First-principles data

Sr9In3O2 [P-3m1], neutral In vacancy (site 1 of 2), 28-atom cell / r2SCAN meta-GGA / mean outward shift of the defect site's first shell of neighbours 0.048 Å / largest shift of a host atom 0.113 Å
Mg2Y3Sc(101) surface [#123], 7.0 Å film / r2SCAN meta-GGA (remark: doubtful: the cells may differ in a second way, such as a distortion that only some of them made, so their differences needn't come from the stated change) / work function 3.20 eV
Hf3Co2Ga4 [#143], neutral V_{Co} (next to 6 Ga and 3 Hf), 27-atom cell / BEEF-vdW / density of states within about 0.4 eV of the Fermi level 0.492 states/eV per atom
TiZn(101) surface [#123], 9.0 Å film / PET-MAD-S 1.6 (machine-learned potential) / surface energy 1.92 J/m2
CoAg3Zn4(110) surface [#123], 10.1 Å film / HSE06 hybrid DFT / work function 4.39 eV
Mo(001) surface [#223], 5.6 Å film / MEAM (force field) / surface energy 2.89 J/m2; vs experiment: Mo (phase not stated): mean surface energy = 2.63 J/m² (at melting point, in vacuum, zero creep)
Fe4Zn3, (001) film, about 10 Å thick ({100} on the underlying cubic axes), with In for the outermost Zn / SCAN+rVV10 / theoretical band gap 0.00 eV
FeCo2Ni2(110) surface [#107], 5.2 Å film / HSE06 hybrid DFT / theoretical band gap 0.00 eV
beta-NaS [P63/mmc] / r2SCAN meta-GGA / hole mass (harmonic mean over directions) 1.041 m_e
Ag3Sn [#44] / DFT (PBEsol) / formation energy -0.01 eV/atom; vs experiment: Ag3Sn (Pmmn): formation enthalpy = -18.76 kJ/mol (298.15 K, solid-state EMF at 327-427 K)
TiIr, (010)-oriented film, about 8 Å thick ({110} on the underlying tetragonal axes), with Pt for the outermost Ir / MS-PBEl / work function 4.24 eV
CsNa2H3 [#71] / r2SCAN meta-GGA / volume 19.6 Å³/atom
Al4Co4Ni4CuAg3 [#71] / PBEsol+DMFT / largest lasting moment of a d shell in the paramagnet 0.632 μB / largest instantaneous moment of a d shell 1.482 μB / mass enhancement of the quasiparticles 1.950
CaTiP2O8 [#12], Ge_{P}, 1 in 6 / DFT (PBEsol) / theoretical gap between filled and empty levels 0.227 eV
Rb2TeO2F4(101) surface [#87], 15.3 Å film / HSE06 hybrid DFT / surface energy 0.10 J/m2
InGa2Te3 [Cm], sheet, 2 layers / r2SCAN+rVV10 / theoretical smallest direct gap 1.563 eV